Task: estimate the r²SCAN result for PbTi₂SiO₈ (space group P3m1, No. 156).
Answer: calculated smallest direct gap 2.187 eV

Task: estimate the GGA-PBEsol result for NbOSe (space group Cmmm, No. 65) (remark: doubtful: it includes the strain energy of another functional's geometry).
Answer: formation energy -1.54 eV per atom

Q: What does GGA-PBE give for K₂AuF₄ (space group C2/m, No. 12) (starting from the P2/c structure) (remark: doubtful)?
A: The density of states within about 0.4 eV of the Fermi level is 0.381 states/eV per atom.

Task: estimate the GGA-PBEsol result for rhombohedral BiAlO3 (space group R3c).
Answer: volume 11.0 Å³ per atom

Q: What does PET-OMAD-S (machine-learned potential) give for Sc₂YN₃ (space group I4/mmm, No. 139) (remark: without LO-TO splitting)?
A: The highest zone-center phonon is 602 cm⁻¹.

Task: estimate the GGA-PBE result for Cu6SbAsS8 (space group Pm).
Answer: formation energy -0.21 eV per atom

Q: What does PBE+D3(BJ) give for CuBiSCl₂ (space group Cmcm, No. 63) (-1% uniaxial strain parallel to [100]) (remark: doubtful)?
A: The hole mass (harmonic mean over directions) is 1.132 m_e.

Q: What does GGA-PBE give for Li2NiIn (space group F-43m)?
A: The formation energy is -0.21 eV per atom.

Task: estimate the PBE+D3 result for LiH2N (space group I-4) (remark: doubtful: it includes the strain energy of another functional's geometry).
Answer: formation energy -0.64 eV per atom
Experimentally, LiH2N (I-4) has a formation enthalpy of -179 kJ/mol (at 298 K, from a table of selected values).

Task: estimate the HSE result for Ba₂TiSnO₆ (space group Pmm2, No. 25) (+1.5% uniaxial strain parallel to [001]).
Answer: calculated smallest direct gap 3.680 eV

Q: What does GGA-PBE give for Ga₂AlNP₂ (space group Imm2, No. 44) (pressure: 5 GPa)?
A: The lattice constant a is 3.599 Å, the lattice constant b is 3.652 Å, the lattice constant c is 14.93 Å, the density is 4.102 g/cm³, the mean distance to the nearest neighbour is 2.150 Å and the shortest distance from P to its first shell of neighbours is 2.284 Å.

Task: estimate the PET-OMat-S+D3(BJ) (machine-learned potential) result for Hf2ZrTiS8 (space group P2/m).
Answer: formation energy -1.61 eV per atom

Q: What does EAM (force field) give for FeCo₂Ni (space group Cmmm, No. 65)?
A: The lowest optical phonon at the zone centre (negative if imaginary) is 116.7 cm⁻¹.

Task: estimate the GGA-PBE result for γ-Ge3N4 (space group Fd-3m).
Answer: lowest optical phonon at the zone centre (negative if imaginary) 142.7 cm⁻¹, mean electronic relative permittivity 7.079, long-wavelength refractive index (mean over directions) 2.661 and birefringence (extraordinary less ordinary index) 0.000
Experiment gives it a refractive index of 2.4 (Brillouin scattering combined with laser ultrasonics).

Task: estimate the r2SCAN+rVV10 result for Fe2Co4InAl (space group R-3m).
Answer: magnetic moment 1.30 μB per atom

Task: estimate the GFN1-xTB (tight binding) result for Pb₃SeTe₂ (space group C2/c, No. 15).
Answer: energy relative to the Immm order -10.55 meV/atom